Compound	Space group	Case	Functional	Remark	Result	experiment
AlAs2I2Nb	-	nanosheet	PBE+SOC	doubtful	conduction band minimum below the vacuum level 5.20 eV	-
LiSbSe2	P3m1	-	PBE	-	computed smallest valence-to-conduction band gap at the same k-point 0.350 eV	-
niobium monoarsenide	I41md	-	PET-OMat-S (machine-learned potential)	-	mean atomic volume 17.9 Å3/atom	volume = 17.39 Å³/atom (diffraction)
C2HfSi	P3m1	-	r2SCAN	-	direction-averaged hole mass mh (harmonic mean) 0.909 m0; modulus of rigidity (Hill average) 57.24 GPa; polycrystalline Young's modulus (Hill) 154.8 GPa; elastic stiffness constant C11 303.8 GPa; elastic stiffness constant C12 97.73 GPa	-
KLuO6Zr2	Pmm2	-	MACE-MPA-0 (machine-learned potential)	-	mean atomic volume 15.1 Å3/atom	-
LiNaNb2O6	R3	at 2 GPa	HSE06@PBE	-	computed smallest valence-to-conduction band gap at the same k-point 5.130 eV	-
AlLa2S6Sc	P4/mmm	-	r2SCAN	-	mean atomic volume 21.7 Å3/atom	-
NbO4V	Cmmm	-0.5% (100) biaxial strain	PET-OMat-S (machine-learned potential)	-	strain energy 0.805 meV/atom; mean in-plane normal stress in the tension-positive convention -2.331 GPa	-
ordered Ti0.5Zr0.5O2	Cmmm	-	PBE	-	direction-averaged hole mass mh (harmonic mean) 1.898 m0	-
Nb2PbS	Imm2	-	SevenNet-0 (machine-learned potential)	-	lowest q = 0 optical phonon frequency ν_opt (minus sign if imaginary) 53.85 cm-1	-
Hf2Zr2SnSe10	R-3m	-	MACE-MPA-0 (machine-learned potential)	doubtful: it relaxed to a cell whose proportions differ from the given one's by over 8%	bulk elastic modulus 48 GPa	-
GeN2Tl	P63/mmc	at 3 GPa	PBEsol	-	unit-cell edge length a 3.496 Å; c-axis length 11.75 Å; volumetric mass density 8.143 g/cc; mean distance to the closest neighbouring atom 1.898 Å; shortest Tl nearest-neighbour distance 2.342 Å; longest Tl–neighbour distance in the first coordination sphere 2.342 Å	-
GeSi3TaV3	Pmm2	-	PBE	doubtful: it includes the strain energy of another functional's geometry	formation energy from the elements -0.22 eV atom⁻¹	-
InGaO3	R-3	+1.6% uniaxial strain along [0001]	PBEsol	-	strain energy 1.522 meV/atom; σ (uniaxial, tension positive) 3.419 GPa	-
CaFeO2	P4/mmm	-	WC	-	bulk elastic modulus 123 GPa	-
Ga2TeSe	P63mc	+3% biaxial strain in the (0001) plane	GW (G0W0@PBE)	doubtful: the step to a band edge, which was taken from another method's bands, may not hold here	computed VBM–CBM gap 0.00 eV	GaTe0.5Se0.5 (alloy, monoclinic, C2/m): band gap = 1.8 eV (nanostructure, photoluminescence)